[hybrid DFT (HSE06)] Ga2NP (Pmn21): calculated smallest valence-to-conduction band gap at the same k-point = 0.332 eV
[PBEsol0] Bi2Te3 (R-3m, #166), 2D sheet, thickness 1 layer: calculated smallest valence-to-conduction band gap at the same k-point = 2.435 eV [observed: bulk Bi2Te3 (R-3m): smallest direct gap = 0.18 eV]
[hybrid DFT (HSE06)] CdSe, (10-10)-cut slab, thickness of about 11 Å, with substitution of the outermost Se by S: calculated smallest valence-to-conduction band gap at the same k-point = 2.238 eV
[DFT (PBEsol)] LuF3 (P-3m1, #164) (remark: doubtful): calculated smallest valence-to-conduction band gap at the same k-point = 7.779 eV
[HSE06@PBE] Cd3SSeTe (Imm2, #44): calculated smallest valence-to-conduction band gap at the same k-point = 1.179 eV
[GLLB-SC] (11-20) ordered Ge0.25Si0.75 surface (P3m1, #156), H-terminated 7.7 Å slab: calculated smallest valence-to-conduction band gap at the same k-point = 2.996 eV
[HSE06@PBE] delta-GaSe (P63mc, #186), 2D sheet, 4 monolayers: calculated smallest valence-to-conduction band gap at the same k-point = 1.985 eV [observed: GaSe (P63mc): band gap = 3.0 eV (film, 2 layers, 77 K, scanning tunnelling spectroscopy)]
[DFT (PBE)] AgBiOTe (P4/nmm, #129) (remark: doubtful: the gap is so narrow that the bands may be crossed or inverted): calculated smallest valence-to-conduction band gap at the same k-point = 0.520 eV
[DFT (r2SCAN)] (11-20) AlBN2 surface (P3m1, #156), thickness t = 7.1 Å: calculated smallest valence-to-conduction band gap at the same k-point = 2.867 eV
[HSEsol] BAs (P63/mmc), sheet, 1 layer: calculated smallest valence-to-conduction band gap at the same k-point = 1.180 eV [observed: bulk BAs (F-43m): smallest direct gap = 4.12 eV (298 K, ellipsometry)]
[DFT (PBE)] Ga2AlP3 (P3m1, #156): calculated smallest valence-to-conduction band gap at the same k-point = 2.062 eV
[HSE06@PBE] HfO2 (P42/nmc), (100) surface, 5.4 Å film: calculated smallest valence-to-conduction band gap at the same k-point = 4.206 eV [observed: bulk HfO2 (monoclinic, P21/c): smallest direct gap = 5.61 eV (powder, 300 K, diffuse reflectance)]
[HSE06@PBE] (101) t-ZrO2 surface, thickness t = 11.8 Å: calculated smallest valence-to-conduction band gap at the same k-point = 5.837 eV [observed: ZrO2 (tetragonal, P42/nmc): smallest direct gap = 5.87 eV (film, nanostructure, 5 nm layers in Al2O3 nanolaminate, Al2O3 absorption subtracted, optical transmission and reflection)]
[DFT (LDA)] ordered WSe1.5S0.5 (Cm, #8), 2D sheet, 2 monolayers: calculated smallest valence-to-conduction band gap at the same k-point = 1.506 eV
[hybrid DFT (HSE06)] (010) MgSc2GeO6 surface (P21/c, #14), thickness t = 8.0 Å: calculated smallest valence-to-conduction band gap at the same k-point = 4.529 eV
[DFT (PBE)] (100) Cs5Sr2BiSb2 surface (I4mm, #107), thickness t = 6.0 Å (remark: doubtful: the cells may differ in a second way, such as a distortion that only some of them made, so their differences needn't come from the stated change): calculated smallest valence-to-conduction band gap at the same k-point = 0.403 eV
[PBE0@PBE] HfZrO4 (P21/c), (001) surface, 10.8 Å film: calculated smallest valence-to-conduction band gap at the same k-point = 6.084 eV
[optB88-vdW] HfTiGe2Te8 (Cm), sheet, 1 layer: calculated smallest valence-to-conduction band gap at the same k-point = 0.632 eV
[DFT (LDA)] Zn4SSe2Te (P3m1): calculated smallest valence-to-conduction band gap at the same k-point = 0.436 eV
[DFT (LDA)] SnSiC2 (R3m), (11-20) surface, 6.6 Å film: calculated smallest valence-to-conduction band gap at the same k-point = 0.589 eV
[vdW-DF-cx] (010) ordered Ge0.5Si0.5O2 surface (Cmmm, #65), thickness t = 6.2 Å: calculated smallest valence-to-conduction band gap at the same k-point = 2.059 eV
[HSE06+D3(BJ)] (10-10) wurtzite ZnSe surface, thickness t = 3.5 Å: calculated smallest valence-to-conduction band gap at the same k-point = 3.282 eV [observed: bulk ZnSe (wurtzite, P63mc): band gap = 2.83 eV]
[rSCAN] (11-20) HgZnSSe surface (P3m1, #156), thickness t = 8.0 Å: calculated smallest valence-to-conduction band gap at the same k-point = 1.681 eV
[PBE0@PBE] (11-20) Y2O2Se surface (P-3m1, #164), thickness t = 7.7 Å: calculated smallest valence-to-conduction band gap at the same k-point = 3.972 eV